crystal  space group  case  method  result  expt.
B2 NiAl  Pm-3m  at 8 GPa  PBE+D2  cell volume per atom 11.2 A^3/atom  NiAl (Pm-3m) at ambient pressure: volume = 11.96 Å³/atom (diffraction)
potassium strontium phosphide K5Sr2P3  Fmmm  -  MACE-MPA-0 (machine-learned potential)  GH 12.95 GPa; VRH-averaged elastic modulus E 32.27 GPa; elastic stiffness c11 39.77 GPa; elastic stiffness c12 17.69 GPa; elastic stiffness c13 11.04 GPa; elastic stiffness c33 33.44 GPa  -